PBEsol+SOC gives intermetallic MnCo2Al [Fm-3m, no. 225] (+0.75% biaxial strain in the (001) plane) a D(E) averaged from about 0.2 eV below to about 0.2 eV above E_F of 0.540 states/eV per atom, a largest atomic spin magnetic moment of 2.613 μ_B and a maximum absolute site-resolved orbital moment m_orb of 0.015 μ_B.

HSE12s predicts that intermetallic Co3AgAl4 [P4/mmm, no. 123] has a theoretical energy band gap of 0.00 eV.

SevenNet-0 (machine-learned potential) gives Cu2CdSiS2Te2 [C2] a formation energy from the elements of -0.34 eV atom⁻¹.

r2SCAN+SOC gives intermetallic Pd2AuCuSn4 [P-31m, no. 162] a D(E) averaged from about 0.4 eV below to about 0.4 eV above E_F of 0.352 states/eV per atom and an energy per atom referenced to the P-3m1 atomic arrangement of 9.119 meV/atom.

r2SCAN+rVV10 predicts that C14H24N2NiO15P4 [C2/c, no. 15] (-1% biaxial strain in the (001) plane) has a maximum distance from N to its first-shell neighbors of 1.347 angstrom.

r²SCAN predicts that the zirconium silver fluoride ZrAgF6 [Fm-3m, no. 225] has a density of 3.488 g/cm³, a mean NN distance of 2.035 angstrom, a lattice parameter along the a axis of 8.417 angstrom and an avg. NN distance at the Ag site (6 neighbors) of 2.197 angstrom.

GW (G₀W₀@r2SCAN) gives Cd4SSe2Te [Amm2, no. 38] a theoretical energy band gap of 1.10 eV.

r²SCAN predicts that the scandium zirconium nitride Sc4ZrN5 [I4/m, no. 87] has a second-order elastic constant C33 of 459.8 GPa, a second-order elastic constant C44 of 177.6 GPa, a Poisson's ratio (Hill) of 0.191, a polycrystalline longitudinal sound velocity of 9.633 km s⁻¹, a shear sound speed (polycrystalline) of 5.954 km s⁻¹ and a Debye temperature Θ_D from the average sound velocity of 866.4 K.

vdW-DF gives C16H28CuN2O2 [C2/c] a magnetic moment per atom of 0.02 μ_B/atom.

In experiments on unstrained CaTiF6 (R-3m), the volume is 16.99 Å³/atom (diffraction). PET-MAD-S 1.6 (machine-learned potential) predicts that calcium hexafluorotitanate [Fm-3m, no. 225] (+2% biaxial strain in the (001) plane) has a cell volume per atom of 18.1 Å^3/atom.

PET-OMat-S (machine-learned potential) predicts that the nickel aluminum silicide Ni3Al3Si [R-3m, no. 166] has a lowest zone-centre optic mode frequency (negative when imaginary) of 88.31 cm-1.

r2SCAN+D3(BJ) predicts that the tin cadmium sulfide Sn2CdS3 [Cmmm, no. 65] (Amm2 order) has a cell volume per atom of 22.6 Å^3/atom.

AM05 gives the gallium zinc oxide Ga2Zn2O5 [P-3m1, no. 164] an electron band mass of 0.24 mₑ.

PET-OMat-S (machine-learned potential) predicts that CuInSe2 [R3m] has an energy per atom referenced to the P-4m2 atomic arrangement of 44.98 meV/atom.

GFN1-xTB (tight binding) gives Si2C3 [Imma] (+1.6% biaxial strain in the (010) plane) an energy relative to the unstrained structure of 12.38 meV/atom and an average in-plane normal stress (+ tensile, − compressive) of 10.63 GPa.

HSE06 predicts that intermetallic DyAgCu4 [F-43m, no. 216] (+2% biaxial strain in the (111) plane) has a theoretical energy band gap of 0.00 eV.